* Ba₃V₄O₁₃ in C2/c: PBE+U (remark: it relaxed far from the starting structure) total (electronic + ionic) dielectric constant 11.3 [observed: static permittivity 9.6 (polycrystal, microwave dielectric measurement)]
* K2NiF4-type Sr₂RuO₄: vdW-DF2 lattice parameter a 3.961 Å, c 13.133 Å [observed: a = 3.87, c = 12.74 Å]
* Cd₃As₂ in I4₁/acd: revPBE volume per atom 27.7 Å³ per atom [observed: volume 25.36 Å³/atom (100 K, diffraction)]
* β-SiC: vdW-DF2 c33 375 GPa, c44 234 GPa, c66 234 GPa [observed: C44 236 GPa]
* cristobalite-type BPO4 in I-4: HSEsol lattice parameter a 4.354 Å, c 6.629 Å [observed: a = 4.332, c = 6.64 Å (high-cristobalite type, X-ray diffraction)]
* SbSeI in Pnma: r2SCANh E_form -0.36 eV atom⁻¹ [observed: formation enthalpy -22.3 kcal/mol (vapour pressure measurement)]
* LiCuVO4 in Imma: DFT-HSE06 calculated energy band gap 3.49 eV [observed: optical gap 2.15 eV (single crystal, along b, ellipsometry on cooling)]
* 2MC-Sb₅O₇I: PBE0 calculated energy band gap 4.39 eV [observed: optical gap 3.3 eV (2MC, single crystal, 298 K, optical absorption edge)]
* rock-salt KBr in Fm-3m: rVV10 compressional wave velocity v_p 3.25 km s⁻¹, shear-wave speed 1.78 km s⁻¹, T_Debye 170 K [observed: longitudinal speed of sound 3.08 km/s (at 298 K), transverse speed of sound 1.695 km/s (isotropic speed), Debye temperature 177 K (calorimetric, low-temperature limit)]
* alpha-Li₂IrO₃: PBE+D3 (remark: without LO-TO splitting) highest phonon wavenumber at q = 0 (without LO–TO splitting) 618 cm^-1 [observed: highest zone-centre phonon 640 cm⁻¹ (powder, micro-Raman)]
* Ba₂GdInSe₅ in Cmc2₁: revPBE+D3 volume per atom 29.1 Å³ per atom [observed: volume 29.57 Å³/atom (153 K, diffraction)]
* TlBiTe₂ in R3̄m: LAK calculated energy band gap 0.93 eV
* perovskite PrScO₃: DFT (LDA) total (electronic + ionic) dielectric constant 23.6 [observed: PrScO3 (Pnma): static permittivity 29 (film, along b, microwave microscopy)]
* cubic Co₃O₄: PBE0 calculated energy band gap 4.23 eV
* alpha-MoSi₂ in I4/mmm: revTPSS bulk modulus 225 GPa [observed: bulk modulus 193.5 GPa (tetragonal, about 96% dense, 6.041 g/cc)]
* hawleyite (CdS): rVV10 bulk modulus 55 GPa [observed: CdS (wurtzite, P63mc): bulk modulus 62.6 GPa]